Computed values

As measured, Mg (P63/mmc) has a volume of 23.79 Å³/atom (diffraction). With r2SCAN, we obtain for alpha-Mg a volume of 22.4 Å³ per atom. As measured, GeO2 (P42/mnm) has a band gap of 4.6 eV (rutile, single crystal, spectroscopic ellipsometry). With PBE0, we obtain for tetragonal GeO$_{2}$ a computed band gap of 4.27 eV. Calculations on NiRuSi$_{2}$ in P2$_{1}$, no. 4 with PET-OMat-S (machine-learned potential) yield a formation energy of -0.59 eV per atom. Calculations on AlIn$_{3}$Sb$_{4}$ in Pm, no. 6 with PBEsol yield a volume of 33.0 Å³ per atom. With Stillinger-Weber (force field), we obtain for Zn$_{8}$S$_{7}$Se in P3m1, no. 156 a volume of 20.2 Å³ per atom. Experiment gives K2CaC2O6 (R-3m) a volume of 13.76 Å³/atom (diffraction). With PBEsol+D3, we obtain for K2CaC2O6 in R-3m a volume of 13.3 Å³ per atom. With r2SCAN, we obtain for Si$_{7}$Ge in P$\bar{4}$3m, no. 215 a bulk modulus of 94 GPa. With PBE, we obtain for a sheet of Ge$_{2}$SSe (+2% uniaxial strain in its plane, at right angles to a shortest lattice vector) a computed band gap of 1.05 eV. Calculations on MoHf in Cmmm, no. 65 with PBE yield a density of 12.41 g/cm³, a mean distance to the nearest neighbour of 2.790 Å, a lattice constant a of 3.353 Å, a lattice constant b of 4.912 Å, a lattice constant c of 4.461 Å and a mean distance from the Hf site to its 14 nearest neighbours of 3.074 Å. Calculations on Sc$_{3}$InO$_{6}$ in R3, no. 146 with SevenNet-l3i5+D3(BJ) (machine-learned potential) yield an elastic constant C44 of 74.81 GPa, a Poisson's ratio (Hill average) of 0.319, a longitudinal speed of sound in a polycrystal of 7.498 km/s, a transverse speed of sound in a polycrystal of 3.867 km/s and an elastic Debye temperature of 562.0 K. With PBEsol, we obtain for Lu6AuCd in Pm-3 (at 4 GPa) a density of states within about 0.2 eV of the Fermi level of 1.212 states/eV per atom. With LAK, we obtain for a sheet of GeSe (+1.6% uniaxial strain in its plane, at right angles to a shortest lattice vector) (remark: doubtful) a hole mass (harmonic mean over directions) of 1.635 m_e. Calculations on TeI$_{2}$ in P4$_{2}$/mnm, no. 136 (at 0.5 GPa) with PBE+D3(BJ) yield a change in volume of -4.294 %. With PBEsol, we obtain for a sheet of FeOCl (remark: not the ground state) a spin polarisation near the Fermi level of -45.46 %. Calculations on Mg$_{3}$CdO$_{4}$ in Cm, no. 8 with revPBE yield a computed smallest direct gap of 1.901 eV. With PBEsol, we obtain for Sc$_{6}$BN$_{7}$ in C2/m, no. 12 a lowest optical phonon at the zone centre (negative if imaginary) of -606.7 cm⁻¹.